DFT (r2SCAN) run on LaCoAl5 (space group P4/mmm) finished: resistivity ρ at 300 K = 13.6 uOhm cm
DFT-PBEsol run on Ca2Cu2Sn (space group #65), same cell size and shape as Y2Cu2Sn finished: mean NN distance = 2.712 Å, avg. NN distance at the Ca site (6 neighbors) = 2.933 Å
DFT-PBEsol run on Ca2Cu2AsSb (space group #187) finished: bulk modulus B_0 = 63 GPa
DFT-PBEsol run on YCuSi (space group #63) finished: mean atomic volume = 18.0 Å³ per atom [measured: YCuSi (P63/mmc): volume = 18.49 Å³/atom (diffraction)]
rev-vdW-DF2 run on Mg3Hg3S4Te2 (space group #156) finished: heat of formation = -0.63 eV/atom
HISS run on HfV2Rh9 (space group #164) finished: computed energy band gap = 0.00 eV
DFT-PBEsol run on BaCdSe2O6 (space group R-3), on the lattice of BaSrSe2O6 (remark: without LO-TO splitting) finished: highest phonon wavenumber at q = 0 (without LO–TO splitting) = 743 cm-1
PET-OMat-S (machine-learned potential) run on Dy4Ni4BiSb3 (space group #215) finished: polycrystalline longitudinal sound velocity = 4.256 km/s, transverse elastic wave velocity in the polycrystal = 2.515 km/s, θ_D from elastic constants = 297.8 K